Calculated properties

formula  space group  system  observed  theory  remark  top zone-centre optical mode [cm⁻¹]
Cu2InGaSe2Te2  C2  +3% biaxial strain in the (001) plane, other dimensions held  -  PET-OMAD-S (machine-learned potential)  without LO-TO splitting  190
Sc2ZrIn  P4/mmm  -  -  HSE06 hybrid DFT  without LO-TO splitting  212
Ga3Al4P6As  R3m  -  -  PET-MAD-S 1.6 (machine-learned potential)  without LO-TO splitting  469
ZrTe2 (zirconium ditelluride)  R-3m  -  -  rVV10  without LO-TO splitting  200
Sr2Se3  I4_1md  -  -  PET-OMat-S (machine-learned potential)  without LO-TO splitting  232
Na2Ga2TeSe3  C2  -  -  HISS  without LO-TO splitting  258
PtRh5  P-62m  -  -  DFT (PBEsol)  without LO-TO splitting  242
BaS2 (barium disulfide)  Immm  +3.6% equibiaxial strain in (010), other strain components zero  BaS2 (C2/c): highest zone-centre phonon 474 cm⁻¹ (nanostructure, Raman)  r2SCAN meta-GGA  without LO-TO splitting  482